Compound	Symmetry	Case	Functional	Remark	Result	experiment
Lu<sub>2</sub>HfIn<sub>5</sub>	Cmmm	-	DFT-PBEsol	-	electronic DOS in a window of about ±0.4 eV centered on the Fermi energy 0.625 states/eV per atom; modulus of rigidity (Hill average) 38.71 GPa; E<sub>VRH</sub> 98.95 GPa; maximum zone-centre phonon frequency ω<sub>max</sub> of the modelled cell 154.0 1/cm; mixing enthalpy with respect to Cmmm Lu<sub>3</sub>In<sub>5</sub> and Cmmm Hf<sub>3</sub>In<sub>5</sub> 14.33 meV atom⁻¹; Poisson's ratio (Hill) 0.278	-
Ru<sub>2</sub>Pt<sub>5</sub>AgAl<sub>7</sub>	Cm	neutral platinum monovacancy (site 5 of 5), 45-atom cell	DFT-r2SCAN	-	average outward displacement of the defect's nearest neighbors 0.038 angstrom; maximum change in position of a host atom 1.709 angstrom	-
Cs<sub>2</sub>GeI<sub>4</sub> (100)	I4/mmm	11.6 Å film	DFT-r2SCAN	-	VBM depth below vacuum 4.84 eV	-
Hf<sub>2</sub>GeAs<sub>3</sub>	P-4m2	neutral arsenic monovacancy (5-fold site), 24-atom cell, from the pure elements	DFT-r2SCAN	-	E<sub>form</sub> 2.31 eV	-
TaNbVN<sub>3</sub>	P3m1	-	DFT-r2SCAN	-	electronic DOS in a window of about ±0.4 eV centered on the Fermi energy 0.138 states/eV per atom	-
ScZrZn<sub>2</sub>	Fm-3m	neutral scandium monovacancy, 32-atom cell	DFT-r2SCAN	-	average outward displacement of the defect's nearest neighbors -0.038 angstrom; maximum change in position of a host atom 0.109 angstrom	-
Y<sub>5</sub>TiN<sub>6</sub> (010)	C2/m	15.1 Å film	DFT-HSE06	doubtful: it includes the strain energy of another functional's geometry	specific surface energy 1.92 J/m²	-
Nb5C4N	R-3m	-	DFT-HSE06	-	electronic DOS in a window of about ±0.4 eV centered on the Fermi energy 0.317 states/eV per atom	-
Nb<sub>6</sub>Mo<sub>5</sub>Mn	Immm	-	SevenNet-l3i5 (machine-learned potential)	-	modulus of rigidity (Hill average) 36.15 GPa; E<sub>VRH</sub> 102.4 GPa; Poisson's ratio (Hill) 0.416; isotropic aggregate V<sub>P</sub> 5.279 km/s; shear sound speed (polycrystalline) 1.998 km/s; θ<sub>D</sub> from the mean sound velocity 264.1 K	-
Fe2SiGe	P4/mmm	-	rMS-RPBEl	-	mixing enthalpy with respect to Pm-3m FeSi and Pm-3m FeGe 39.92 meV atom⁻¹	-
ordered Sn<sub>0.25</sub>Si<sub>0.25</sub>Ge<sub>0.5</sub> (110)	Imm2	11.8 Å film, hydrogen-capped	DFT-r2SCAN	-	electron affinity 3.46 eV	-
Sr<sub>3</sub>Si<sub>5</sub>	P31m	-	DFT-r2SCAN	-	electronic DOS in a window of about ±0.4 eV centered on the Fermi energy 0.291 states/eV per atom	-
HfTaGa	Ima2	-	PET-OMat-S (machine-learned potential)	-	bulk elastic modulus 147 GPa	-
Pb2SSe	Cmmm	Sn substituting for Pb (next to 2 S and 4 Se), 6.25% Sn	revPBE0	-	computed maximum bandgap in the neighbourhood of the Fermi energy 1.323 eV; computed highest occupied to lowest unoccupied eigenvalue gap 1.323 eV	undoped PbS0.5Se0.5 (alloy, Fm-3m): band gap = 0.33 eV (300 K)
Cu<sub>6</sub>InO<sub>8</sub>	Fm-3m	lead substitutional on indium, 1 in 4	PET-OMat-S (machine-learned potential)	-	ΔE<sub>sub</sub> 1.47 eV	-
Cu8Sn	I4/mmm	-	DFT-r2SCAN	-	electronic DOS in a window of about ±0.4 eV centered on the Fermi energy 0.297 states/eV per atom	-
TaAl<sub>7</sub>	Fm-3m	neutral aluminum monovacancy (next to 12 Al), 64-atom cell, Al-rich	SG4	doubtful	E<sub>form</sub> 0.09 eV	-
Al<sub>6</sub>PAs<sub>3</sub>Sb<sub>2</sub>	Pm	neutral phosphorus on the arsenic site (site 1 of 3), 24-atom cell	DFT-HSE06	-	computed maximum bandgap in the neighbourhood of the Fermi energy 1.435 eV; computed highest occupied to lowest unoccupied eigenvalue gap 1.435 eV	-
Ti<sub>2</sub>SiSb<sub>3</sub>	P-4m2	bismuth substitutional on antimony (9-fold site), 1 in 12	PET-OMat-S (machine-learned potential)	-	ΔE<sub>sub</sub> 0.52 eV	-
SmTiGe	I4/mmm	-	DFT-r2SCAN	doubtful: the cell isn't fully relaxed	volume per atom 22.7 Å³ per atom	volume = 21.49 Å³/atom (diffraction)
Mg3RhGa2	Immm	(001) surface, 7.7 Å film	BEEF-vdW	-	electronic DOS in a window of about ±0.2 eV centered on the Fermi energy 0.523 states/eV per atom	-
IrAl<sub>3</sub> (110)	Pnma	7.8 Å film	DFT-PBEsol	-	computed electronic band gap 0.00 eV	-
CrCo<sub>5</sub>	Amm2	-	PBEsol+DMFT	-	computed electronic band gap 0.00 eV	-
RbCuFCl2	I4/mcm	(100) surface, 10.9 Å film	DFT-PBEsol	-	specific surface energy 0.20 J/m²	-
Sr<sub>3</sub>GaSb<sub>3</sub>	P2<sub>1</sub>/c	zinc substitutional on gallium (site 1 of 2), 1 in 8	BLYP	doubtful: it includes the strain energy of another functional's geometry	ΔE<sub>sub</sub> -0.10 eV	-
Ba<sub>3</sub>Ga<sub>3</sub>Si<sub>2</sub>TaO<sub>14</sub>	P321	zinc substitutional on gallium, 1 in 6	DFT-HSE06	-	computed maximum bandgap in the neighbourhood of the Fermi energy 4.416 eV; computed highest occupied to lowest unoccupied eigenvalue gap 0.414 eV; net magnetic moment of the simulation cell (spin only) 1 μ_B; maximum local spin moment 0.358 μ_B	-
zinc-blende InP (110)	-	6.2 Å film	GW (G0W0@PBEsol)	-	computed electronic band gap 1.55 eV	bulk InP (zincblende, F-43m): band gap = 1.34 eV (298 K, direct)
Mg5Ag6Cd	C2/m	-	DFT-PBEsol	-	computed electronic band gap 0.00 eV	-
Y4SeS2	R-3m	(11-20) surface, 7.7 Å film	DFT-PBEsol	-	electronic DOS in a window of about ±0.2 eV centered on the Fermi energy 0.698 states/eV per atom	-
Fe2Pt3Ni3	I4122	neutral Fe-on-Pt antisite (next to 4 Fe, 4 Ni and 4 Pt), 32-atom cell, from the pure elements	DFT-PBEsol	-	E<sub>form</sub> 0.23 eV	-
VMo4	C2/m	(001) surface, 8.0 Å film	WC	-	computed electronic band gap 0.00 eV	-
rock-salt YN	Fm-3m	ruthenium substitutional on yttrium, 25% Ru	DFT-PBEsol	-	net magnetic moment of the simulation cell (spin only) 1 μ_B; maximum local spin moment 0.534 μ_B	-